Computed values

[PBEsol] MnPdTe2 (P-3m1, #164), (10-10) slab, 14.3 Å thick film: total magnetic moment per atom = 0.90 Bohr magnetons per atom
[RPBE] Co (Fm-3m): total magnetic moment per atom = 1.65 Bohr magnetons per atom [expt.: saturation moment per atom 1.7 μB (close-packed cubic)]
[r²SCAN+rVV10] 1T-chromium ditelluride (P-3m1, #164): total magnetic moment per atom = 0.86 Bohr magnetons per atom [expt.: saturation moment per atom 0.7 μB (magnetisation)]
[LDA] VSeTe (P-3m1, #164), two-dimensional (2D) nanosheet, 3-layer: total magnetic moment per atom = 0.20 Bohr magnetons per atom
[RPBE] HfVO4, two-dimensional (2D) nanosheet: total magnetic moment per atom = 0.17 Bohr magnetons per atom
[PBEsol] MnFeGaAs (P2_1, #4), (001) slab, 4.7 Å thick film: total magnetic moment per atom = 1.21 Bohr magnetons per atom
[PBEsol] Fe5Ni2 (C2/m, #12), (100) slab, 8.2 Å thick film: total magnetic moment per atom = 2.02 Bohr magnetons per atom
[PBEsol] CoFe (Pm-3m, #221), (110) slab, 5.9 Å thick film: total magnetic moment per atom = 2.24 Bohr magnetons per atom